Calculated properties

Formula & Space group & System & measured & Functional & Result \\
\hline
Al4MgCa & F-43m & neutral Mg-on-Al antisite defect, 48-atom cell, from the pure elements & - & PET-MAD-S 1.6 (machine-learned potential) & E_f 0.3 eV \\
PtNi & Pmc21 & - & Ni0.5Pt0.5 (alloy, Fm-3m): ordered moment = 0.28 μB (for Ni, magnetic diffuse neutron scattering) & GAM & density of states within about 0.4 eV of the Fermi energy 1.398 states/eV per atom; spin polarization near the Fermi level -63.02 %; max. atomic spin moment m_s 0.874 μ_B \\
Au2Zr & I4/mmm & - & - & GGA-PBEsol & density of states within about 0.2 eV of the Fermi energy 0.548 states/eV per atom; Fermi-surface average of v_F 2.384 10⁵ m/s \\
beta-AuTi3 & Pm-3n & substitutional Ni impurity at the Au site, 25% Ni & - & TASK & density of states within about 0.4 eV of the Fermi energy 0.960 states/eV per atom \\
SnZrHfS6 & R3 & two-dimensional (2D) nanosheet, 1 layer & - & HSE12 & ionization energy 7.5 eV \\
BiCuSrS3 & P21/m & - & - & r²SCAN & average volume per atom 24 Å³ per atom \\
AlZn2Ba2 & C2/m & substitutional Ag impurity at the Zn site (9-fold site), 1 in 12 & - & GGA-PBEsol & density of states within about 0.4 eV of the Fermi energy 0.776 states/eV per atom \\
full-Heusler AuBa2Sb(1 1 0) surface & - & 5.7 Å film & - & PBEsol+D3 & electron affinity 2.6 eV \\
Ni5Pt(10-10) surface & P-3m1 & 4.4 Å film & - & GGA-PBEsol & magnetic moment per atom 0.6 Bohr magnetons per atom \\
Fe3N2 & Pnma & (001) surface, 22.0 Å film & - & GGA-PBEsol & specific surface energy 2.1 J/m2 \\
Sc4Ir2CuAgAl8 & Cm & - & - & r²SCAN & theoretical density 5.771 g/cm^3; avg. NN distance r_NN 2.572 angstrom; a-axis lattice constant 8.288 angstrom; cell parameter along the b axis 13.55 angstrom; c 5.295 angstrom; β angle of the conventional unit cell 112.9 ° \\
Al4MoTi & Imma & - & - & MACE-MPA-0 (machine-learned potential) & average volume per atom 15 Å³ per atom \\
ZnIr2Sc3(1 0 1) surface & P4/mmm & 12.1 Å film & - & r2SCAN+D3(BJ)-ATM & WF 3.8 eV \\
Mo3Ta(1 1 0) surface & Fm-3m & 6.7 Å film & - & EAM (force field) & specific surface energy 2.2 J/m2 \\
Zn2Cd3SeTe4 & I-4m2 & - & - & LDA & hole conductivity effective mass (directional harmonic mean) 0.128 m_e \\
Ca3Ag2Ga & P4/mmm & - & - & GGA-PBEsol & density of states within about 0.4 eV of the Fermi energy 0.588 states/eV per atom \\
Ga3NPSb & Imm2 & - & - & HSE03 & calculated energy gap 0.0 eV \\
Mo5W4(1 1 0) surface & I4/mmm & 20.0 Å film & - & HSE06 & WF 4.7 eV \\
Ti2ZrScP2 & I4mm & substitutional Cl impurity at the P site (next to 4 Sc, 4 Ti and 1 Zr), 1 in 10 & - & GGA-PBEsol & ΔE_sub 1.6 eV \\
CrRh3Pt2 & Cm & - & - & r²SCAN & calculated energy gap 0.0 eV \\
In3BiSe6(0 1 0) surface & P21/m & 4.1 Å film & - & r²SCAN & specific surface energy 0.2 J/m2 \\
NbZr2HfN4(11-20) surface & R3m & 4.8 Å film & - & GGA-PBEsol & specific surface energy 2.9 J/m2 \\
Cr3V & Cmcm & - & - & GGA-PBEsol & wavenumber of the lowest-lying optical phonon at the Brillouin zone centre (negative if imaginary) 212.6 cm^-1 \\
Al2La8Sb2SeS3 & C2/m & - & - & r²SCAN & theoretical density 5.433 g/cm^3; avg. NN distance r_NN 3.072 angstrom; a-axis lattice constant 15.34 angstrom; cell parameter along the b axis 8.663 angstrom; c 8.950 angstrom; β angle of the conventional unit cell 125.5 ° \\